When Hf8Ra3N12 (P-3m1, trigonal) is calculated with DFT (r2SCAN), the formation energy is -1.61 eV atom⁻¹.

When NiAlO5As (P-1, triclinic) is calculated with r2SCAN+U, the largest atom-resolved magnetic moment is 1.71 μB, the saturation magnetic polarisation Js is 0.00 T and the ferromagnetic stabilization energy relative to the lowest competing magnetic order is -3 meV per magnetic atom.

When PbInI3 (R-3) is calculated with HSE06+D3, the total magnetic moment per atom is 0.00 μB/atom.

We ran DFT (r2SCAN) on La2Po2O (Ibam, orthorhombic) and found that its shear elastic modulus is 21 GPa and its Young's modulus E is 55 GPa.

When Si2O3Cl2 (R-3, rhombohedral) (temperature: 300, carriers: electrons, doping: 19) is calculated with DFT (r2SCAN), the n-type power factor anisotropy at room temperature (AMSET, best-axis peak over worst-axis value at the same doping) is 1.2, the peak dimensionless figure of merit for electron carriers at room temperature with an assumed phonon thermal conductivity κph is 0.08, the electron deformation potential is 0.8 eV and the high-frequency dielectric constant ε∞ used in the AMSET calculation is 2.3.

We ran r2SCAN+rVV10 on 1T-GeTe2 (P-3m1) and found that its compression modulus is 27 GPa.

We ran r2SCAN+rVV10 on AlCuF6 (C2/m, monoclinic) and found that its total magnetic moment per atom is 0.00 μB/atom.

When AlMg2CaN3 (P6_3mc, hexagonal) is calculated with hybrid DFT (HSE06), the calculated Eg is 2.80 eV. In experiments on AlMg2CaN3 (hexagonal layered, split Al site, P63/mmc), the band gap is 3.54 eV (powder, 300 K, diffuse reflection spectroscopy).

We ran r2SCAN+rVV10 on the (001) surface of Bi2Se3 (C2/c) and found that its surface energy σ is 0.12 J/m².

We ran DFT (r2SCAN) on 2H-WS2 (P63/mmc) and found that its formation energy is -0.91 eV atom⁻¹. Experimentally, WS2 (P63/mmc) has a formation enthalpy of -259.4 kJ/mol (C7, 298.15 K).

We ran hybrid DFT (HSE06) on Ho4GaSbS9 (Aea2) and found that its mean atomic volume is 21.7 Å³ per atom. Measurements on it find a volume of 21.48 Å³/atom (293 K, diffraction).

When Pd5TiTe (P4/mmm, tetragonal) is calculated with DFT (r2SCAN), the compression modulus is 134 GPa.

We ran DFT (r2SCAN) on Mo6KSe2S10 (P-1, triclinic) and found that its total magnetic moment per atom is 0.00 μB/atom.

When Si39BC39As (P1, triclinic) is calculated with DFT (r2SCAN), the calculated Eg is 2.31 eV.

When Sr3La5Al8O24 (Pm-3m) is calculated with DFT (r2SCAN), the mean atomic volume is 10.9 Å³ per atom.

When HfHgSe2 (P-3m1, trigonal) is calculated with r2SCAN+rVV10, the shear elastic modulus is 13 GPa and the Young's modulus E is 33 GPa.